Compound, Space group, System, Theory, Theoretical band gap [eV], experiment
Mg2ZnCl6, #12, "two-dimensional crystal, 2-layer slab", HSE06@PBE, 6.21, -
CaF2 (calcium fluoride), #136, -, HSE06@PBE, 8.92, CaF2 (Fm-3m): band gap = 12.0 eV (298 K)
rock-salt BaSe, Fm-3m, "(001) surface, 9.8 Å film", PBEsol+SOC, 1.65, bulk BaSe (Fm-3m): band gap = 3.6 eV
PbCd4Se5, Imm2, -, optB88-vdW, 1.10, -